Computed values

| Compound | Symmetry | Theory | ΔH<sub>f</sub> [eV atom⁻¹] | lab value |
|---|---|---|---|---|
| B2 ScPt | Pm-3m | HSE06, corrected for spin-orbit coupling | -1.31 | formation enthalpy = -209.6 kJ/mol |
| PdIn | Pm-3m | revPBE+D3 | -0.54 | formation enthalpy = -122.8 kJ/mol (powder, 320 K, liquid-tin solution calorimetry) |
| SrB<sub>4</sub>O<sub>7</sub> | Pmn2<sub>1</sub> | SCAN | -2.85 | formation enthalpy = -3332.6 kJ/mol (orthorhombic, 298 K) |
| alpha-CsCl | - | GGA-PBEsol | -2.01 | formation enthalpy = -106.3 kcal/mol, or -2.305 eV/atom (CsCl type, 298 K) |
| skutterudite IrAs<sub>3</sub> | - | GGA-PBE | -0.42 | - |
| Li2B4O7 | I41cd | LDA | -2.72 | formation enthalpy = -804 kcal/mol, or -2.68 eV/atom (298 K) |
| FeAl<sub>2</sub>O<sub>4</sub> spinel | - | HSE | -2.73 | formation enthalpy = -470 kcal/mol (298 K) |
| pyrophanite (MnTiO3) | R-3 | r²SCAN | -2.82 | formation enthalpy = -1359 kJ/mol (298 K, Kubaschewski's thermochemical tables) |
| HgCr2Se4 | Fd-3m | BLYP | -0.42 | - |
| EuIr<sub>2</sub>Si<sub>2</sub> | I4/mmm | r2SCAN+rVV10, corrected for spin-orbit coupling | -1.04 | - |
| scheelite-type CaMoO<sub>4</sub> | - | rVV10 | -2.76 | formation enthalpy = -1541.4 kJ/mol (single crystal, 298 K) |
| Ag<sub>2</sub>PdO<sub>2</sub> | Immm | r2SCANh | -0.32 | - |
| Cr<sub>2</sub>N | P-31m | BEEF-vdW, with its ensemble's spread | -0.31 | formation enthalpy = -25.2 kcal/mol (hexagonal) |
| Zr<sub>2</sub>SnC MAX phase | P6<sub>3</sub>/mmc | GGA-PBEsol | -0.88 | - |
| Rb2CO3 | P21/c | HSEsol | -1.84 | formation enthalpy = -1136 kJ/mol (298 K) |
| monoclinic NiWO<sub>4</sub> | - | r2SCAN+rVV10, corrected for spin-orbit coupling | -2.02 | formation enthalpy = -1127 kJ/mol, or -1.947 eV/atom |
| Bi<sub>3</sub>(TeO<sub>6</sub>)(BO<sub>3</sub>) | P6<sub>3</sub> | HSEsol | -1.48 | - |
| Cs2HgCl4 | Pnma | vdW-DF2 | -1.61 | - |
| Ba<sub>6</sub>Al<sub>4</sub>(B<sub>6</sub>O<sub>13</sub>)(B<sub>6</sub>O<sub>14</sub>)(BO<sub>3</sub>)<sub>2</sub> | P-1 | PBE0 | -2.87 | - |
| CrCl2 | Pnnm | r2SCAN+rVV10 | -1.45 | formation enthalpy = -402 kJ/mol |
| monoclinic SrAl<sub>2</sub>O<sub>4</sub> | - | SCAN | -3.36 | formation enthalpy = -2338.9 kJ/mol, or -3.463 eV/atom (α, 298 K) |
| La3CuO2S3 | Pnma | LDA | -2.60 | - |
| Co2VGa | Fm-3m | MS2 | -0.40 | formation enthalpy = -113 kJ/mol (at 298 K, by direct synthesis calorimetry) |
| CaI<sub>2</sub> | P-3m1 | LAK | -1.77 | formation enthalpy = -535 kJ/mol (298 K) |